- ordered Hg0.2Zn0.8Te [Imm2]: r2SCAN+rVV10 atomic volume 29.3 Å³/atom
- Sr4Cu3AgZn2 [Cm]: DFT-LDA mean density of states in a window of roughly ±0.4 eV centred on E_F 0.562 states/eV per atom, ΔE_mix vs. Immm Sr2Cu2Zn and Immm Sr2Ag2Zn 5.531 meV atom⁻¹
- ordered Cu2Te0.5Se2.5 [Pmmn], neutral selenium vacancy (next to 4 Cu), 40-atom cell: hybrid DFT (HSE06) mean density of states in a window of roughly ±0.4 eV centred on E_F 0.377 states/eV per atom
- Ni2CuAl2 [R3m], neutral copper vacancy, 35-atom cell, from the pure elements: hybrid DFT (HSE06) (remark: doubtful: it includes the strain energy of another functional's geometry) defect formation enthalpy ΔH_f 1.28 eV
- ordered Ta0.5Nb0.5W3 [P4/mmm], substitutional hafnium on the tantalum site, 1 in 4: MACE-MPA-0 (machine-learned potential) ΔE_sub 0.62 eV
- Rb2NaAs [P63/mmc], substitutional tellurium on the arsenic site, 1 in 8: mBEEF (remark: doubtful) total spin moment per cell 0.250 Bohr magnetons, largest single-site spin moment (m_max) 0.011 Bohr magnetons
- A15 Cr3Ge, substitutional tungsten on the chromium site, 1 in 24: GAM mean density of states in a window of roughly ±0.4 eV centred on E_F 0.787 states/eV per atom
- (10-11) PdCu2Sn4 surface [R-3m], 7.3 Å film: DFT-LDA E_vac − E_F 4.31 eV
- NbRu2Al [Fm-3m], Mn substituting for Nb, 1 in 8: hybrid DFT (HSE06) mean density of states in a window of roughly ±0.4 eV centred on E_F 0.095 states/eV per atom, near-E_F spin polarization 60.34 %, total spin moment per cell 2.059 Bohr magnetons, largest single-site spin moment (m_max) 3.717 Bohr magnetons
- La2Pd4NiSb3 [P-4m2]: HISS mean density of states in a window of roughly ±0.4 eV centred on E_F 0.412 states/eV per atom
- (10-10) hexagonal sodium phosphide surface [P63/mmc], 17.1 Å film: revTPSS E_vac − E_F 2.96 eV
- GaSe [P-6m2]: HSE06+D3(BJ) calculated largest energy gap near the Fermi level 1.843 eV, calculated HOMO-LUMO gap 1.843 eV [experiment: band gap 2.0 eV (300 K)]
- germanium monotelluride (GeTe) [P4/m], (0 0 1) face, 9.9 Å film: DFT-LDA calculated energy band gap 0.64 eV [experiment: bulk GeTe (amorphous): optical gap 0.5 eV (300 K, photon energy where absorption coefficient is 100 cm-1, optical absorption)]
- KCuTe [P63/mmc], (11-20) surface, 6.6 Å film: hybrid DFT (HSE06) surface energy σ 0.32 J/m2
- LiLa2FeO6 [R-3], substitutional bromine on the iron site, 1 in 4: r2SCAN+rVV10 (remark: not the ground state) ΔE_sub 6.91 eV
- Ti4FeNi [P4/mmm]: DFT (PBEsol) c33 219.2 GPa, c44 73.79 GPa, ν_H 0.306, longitudinal acoustic velocity (polycrystalline average) 6.460 km/s, v_t (polycrystal) 3.415 km/s, Debye temperature (elastic) 473.1 K
- Zr8CN2 [C2/m], (010) surface, 7.7 Å film: DFT (r2SCAN) E_vac − E_F 3.04 eV
- TaMoS3Se [Cm]: rVV10 formation energy from the elements -0.95 eV atom⁻¹
- (0 1 0) La2NiAu2 surface [C2/m], 8.0 Å film: vdW-DF3-opt2 (remark: doubtful: it includes the strain energy of another functional's geometry) surface energy σ 1.22 J/m2
- PtCuZn3Sn2 [P63/mmc], neutral zinc antisite on the tin site, 42-atom cell, from the pure elements: r2SCAN+rVV10 (remark: doubtful) defect formation enthalpy ΔH_f -0.10 eV
- AuCu3Sn2Bi2 [P3m1], neutral gold antisite on the copper site (next to 1 Au, 1 Cu and 6 Sn), 32-atom cell, from the pure elements: r2SCAN+SOC (remark: doubtful: it includes the strain energy of another functional's geometry) defect formation enthalpy ΔH_f -0.31 eV
- Ge2Si [P31m], neutral silicon vacancy, 36-atom cell: DFT (r2SCAN) calculated HOMO-LUMO gap 0.000 eV
- LaYPd6 [P4/mmm], neutral yttrium antisite on the palladium site (next to 8 Pd and 4 Y), 32-atom cell: DFT (r2SCAN) mean outward relaxation of the nearest neighbours around the defect 0.070 Å, maximum host-atom displacement 0.214 Å
- ZrTi4Co [P4/mmm]: DFT (PBEsol) atomic volume 16.1 Å³/atom
- In4Al3Sb7 [Cm], substitutional bismuth on the antimony site (site 5 of 7), 1 in 21: DFT (r2SCAN) calculated largest energy gap near the Fermi level 0.668 eV, calculated HOMO-LUMO gap 0.668 eV
- (0 1 0) Fe2Pt3Al surface [Cmmm], 17.5 Å film: PET-OMat-S (machine-learned potential) surface energy σ 1.83 J/m2
- (1 1 0) PbSbO2I surface [P21/m], 11.0 Å film: HSEsol ionization potential (IP) 6.47 eV
- ordered Mg0.5Cd0.5Te [Pmc21], substitutional selenium on the tellurium site (site 1 of 2), 6.25% Se: hybrid DFT (HSE06) calculated largest energy gap near the Fermi level 2.292 eV, calculated HOMO-LUMO gap 2.292 eV
- kesterite-type CZGS, substitutional platinum on the zinc site, 1 in 5: DFT-LDA (remark: doubtful) total spin moment per cell 0.368 Bohr magnetons, largest single-site spin moment (m_max) 0.108 Bohr magnetons
- V3Mo2Ru [P4/mmm]: DFT (r2SCAN) a-axis lattice constant 3.031 Å, lattice parameter c 9.138 Å, density 8.818 g cm⁻³, mean distance to the closest neighbouring atom 2.626 Å, shortest nearest-neighbor distance 2.623 Å
- (11-20) YAgSe2 surface [P-3m1], 4.0 Å film: HSE06+BSE binding energy E_bind of the lowest momentum-direct exciton 1.131 eV, first bright exciton energy E_X 2.048 eV
- LiAg2BiCl6 [R3], neutral silver vacancy (site 2 of 2), 30-atom cell, from the pure elements: DFT (PBEsol) (remark: doubtful) defect formation enthalpy ΔH_f 0.64 eV